Compound  Symmetry  Case  Method  Remark  Result  experiment
rhombohedral Sc2CuO4  R3m, #160  -  PBEsol  doubtful  density of states within about 0.2 eV of the Fermi energy 0.265 states/eV per atom; largest local spin magnetic moment μ_spin 0.593 Bohr magnetons  -
BiSb5Te9  -  two-dimensional crystal  WC  -  directionally averaged hole effective mass (harmonic mean) 0.924 m₀  -
monoclinic SnSi3Ge4  Cm, #8  Cm-ordered, unlike-pair fraction 46%  PBE  doubtful: the gap is so narrow that the bands may be crossed or inverted  calculated band gap E_g 0.04 eV  -
monoclinic Sn2PbSiO8  P2, #3  -  PBEsol  -  cell volume per atom 11.2 Å3/atom  -
Pd  Cmcm  -  PBE  -  cell volume per atom 16.2 Å3/atom  Pd (Fm-3m): volume 14.71 Å³/atom (diffraction)
zinc-blende BP  F-43m  -  PBE  -  cell volume per atom 11.8 Å3/atom  volume 11.68 Å³/atom (diffraction)
cubic Cs2RuCl6 (caesium hexachlororuthenate(IV))  Fm-3m, #225  under uniaxial strain of +1.5% in the [001] direction, other dimensions fixed  CHGNet 0.3.0 (machine-learned potential)  -  E_strain 0.220 meV per atom; σ_uniaxial (tensile > 0) 0.111 GPa  -
tetragonal barium metatitanate  P4mm, #99  (001)-plane biaxial strain: +0.75%  PET-MAD-S 1.6 (machine-learned potential)  -  cell volume per atom 13.0 Å3/atom  unstrained BaTiO3 (P4mm): volume 12.81 Å³/atom (298 K, diffraction)